Simulation summary

formula  space group  case  theory  result  measured
orthorhombic IrCoNiSi6  Imm2  -  MACE-MPA-0 (machine-learned potential)  lowest zone-center optical phonon frequency (negative if imaginary) 93.45 1/cm  -
InGaBi2  P3m1  -  PET-OMAD-S (machine-learned potential)  lowest zone-center optical phonon frequency (negative if imaginary) 21.86 1/cm  -
tetragonal HfO2  -  -  r2SCAN  lowest zone-center optical phonon frequency (negative if imaginary) 58.20 1/cm; average high-frequency dielectric constant 4.728; long-wavelength refractive index n∞ averaged over polarisation directions 2.174; birefringence n∥ − n⊥ relative to the optic axis -0.111  HfO2 (phase not stated): electronic permittivity 4 (refractive index squared), refractive index 2.08 (at 480 nm)
TiReSi  P-62m  -  SevenNet-l3i5 (machine-learned potential)  lowest zone-center optical phonon frequency (negative if imaginary) 84.38 1/cm  -
trigonal GaAlN2  P3m1  -  PBEsol  lowest zone-center optical phonon frequency (negative if imaginary) 181.0 1/cm; average high-frequency dielectric constant 5.152; long-wavelength refractive index n∞ averaged over polarisation directions 2.270; birefringence n∥ − n⊥ relative to the optic axis 0.040  Al0.5Ga0.5N (alloy, P63mc): electronic permittivity 4.4 (film, in the basal plane, infrared ellipsometry)
orthorhombic ZrTi7Si8  Amm2  -  PET-OMAD-S (machine-learned potential)  lowest zone-center optical phonon frequency (negative if imaginary) -47.02 1/cm  -
hcp Sc  P6_3/mmc  -  LDA  lowest zone-center optical phonon frequency (negative if imaginary) 133.8 1/cm  -
trigonal PdCuAl2  P-3m1  -  PBEsol  lowest zone-center optical phonon frequency (negative if imaginary) 142.7 1/cm  -
rhombohedral HgCd4S5  R3m  -  PBEsol  lowest zone-center optical phonon frequency (negative if imaginary) 22.71 1/cm  -
tetragonal WP  I4_1md  -  PBEsol  lowest zone-center optical phonon frequency (negative if imaginary) 116.2 1/cm  -
Co3PtNi8  C2/m  -  MACE-MPA-0 (machine-learned potential)  lowest zone-center optical phonon frequency (negative if imaginary) 98.02 1/cm  -
orthorhombic InGa3AlN5  Imm2  -  SevenNet-0 (machine-learned potential)  lowest zone-center optical phonon frequency (negative if imaginary) 98.42 1/cm  -
monoclinic Cu5CdO6  Cm  -  MACE-MPA-0 (machine-learned potential)  lowest zone-center optical phonon frequency (negative if imaginary) 34.64 1/cm  -
monoclinic ZnSnSe2  Pm  -  MACE-MPA-0 (machine-learned potential)  lowest zone-center optical phonon frequency (negative if imaginary) 52.07 1/cm  -
cubic Ba2SnTiO6  Fm-3m  +2% biaxial strain in the (001) plane  vdW-DF-C09  lowest zone-center optical phonon frequency (negative if imaginary) 109.7 1/cm  -
rhombohedral Al4As3Sb  R3m  +2% biaxial strain in the (0001) plane, other dimensions held  PBE  lowest zone-center optical phonon frequency (negative if imaginary) 49.59 1/cm  -